DFT results

HSE06@PBE gives a nanosheet of In2SeS (remark: doubtful) an ionization energy of 6.64 eV.
SevenNet-0 (machine-learned potential) gives rhombohedral TaSi4C5 [R3m] an elastic constant C44 of 79.05 GPa.
PBE gives a sheet of TiSnS4 a work function of 6.25 eV.
MACE-MPA-0 (machine-learned potential) gives SrZrO2Se [P4/mmm] a formation energy of -2.59 eV/atom.
GFN1-xTB (tight binding) gives monoclinic Al2PAs [Cm] a volume of 21.5 Å³/atom.
SevenNet-l3i5 (machine-learned potential) gives GaAl2 [P-3m1] (remark: doubtful: it relaxed to a cell whose proportions differ from the given one's by over 8%) a volume of 17.3 Å³/atom.
When unstrained YAlO3 (P63/mmc) is measured, the volume is 12.34 Å³/atom (diffraction). r2SCAN gives YAH (YAlO3) (ε_[1-100] = -0.8%, uniaxial) a volume of 11.7 Å³/atom.
rev-vdW-DF2 predicts that fluorite MgF2 has a hole mass (harmonic mean over directions) of 2.010 m_e.